We ran DFT (r2SCAN) on NbW$_{3}$ in #225 and found that its calculated band gap is 0.0 eV.
When a (110) film of CoSi2 (about 9 Å thick) is calculated with DFT (r2SCAN), the density of states within about 0.2 eV of the Fermi level is 0.525 states/eV per atom.
When a (010) film of Ga$_{2}$AlAsSb$_{2}$ (t$_{film}$ ≈ 9 Å, surface ∥ parent {100}_tet, P replacing the outermost As) is calculated with DFT (LDA), the calculated smallest direct gap is 0.595 eV.
We ran PET-OMat-S+D3(BJ) (machine-learned potential) on a neutral Ga vacancy (next to 1 Ga and 3 S) in Ga2SeS in P-6m2 (32-atom cell, from the pure elements) and found that its defect formation energy is 3.0 eV.
We ran DFT-PBE on Al3InAs4 in P-43m and found that its highest zone-centre vibration of the computed cell is 351.4 cm⁻¹.
We ran DFT-PBE on a (110) slab of L10 MnGa in #123 (film 9.4 angstroms in thickness) (remark: doubtful: it includes the strain energy of another functional's geometry) and found that its surface energy is 1.4 J/m².
We ran DFT-PBE on a (11-20) film of InGaNAs (around 8 Å in thickness, indices relative to the ordered structure's axes, outermost As exchanged for P) and found that its ionization potential is 5.2 eV.
When a (110) slab of Sc$_{2}$PtZn in #225 (film 6.9 angstroms in thickness) is calculated with DFT (LDA), the calculated band gap is 0.0 eV.
We ran DFT-PBEsol on Sc$_{5}$GaN$_{6}$ in #123 and found that its calculated gap between filled and empty levels is 0.000 eV.
We ran DFT-PBE on a (110) slab of ZrSiO$_{4}$ in #216 (film 11.7 angstroms in thickness) and found that its ionization potential is 5.4 eV.
We ran rev-vdW-DF2 on a sheet of CdCl$_{2}$ in #166 (2 ML) and found that its calculated smallest direct gap is 3.620 eV. Experiment gives bulk CdCl2 (R-3m) a band gap of 6.4 eV (single crystal, near-normal-incidence reflectance).
We ran DFT-PBEsol on V2W3 in C2/m and found that its volume is 15 Å³ per atom.